Simulation summary

Cs3YBr6 (space group P21/c); DFT-HSE06; theoretical E_g: 5.72 eV
RbAuTe (space group Pmma); HSEsol; theoretical E_g: 1.46 eV
CsSnBr2Cl (space group Pnma); DFT-HSE06; theoretical E_g: 1.29 eV; vs experimental value: CsSnBr2Cl (alloy, Pm-3m): band gap 2.1 eV (diffuse reflectance)
CsAu3Te2 (space group P63/mmc); DFT-r2SCAN; ρ_calc: 6.72 g/cc; formation energy with respect to competing phases: 49 meV per atom; atomisation energy per atom: 2.99 eV per atom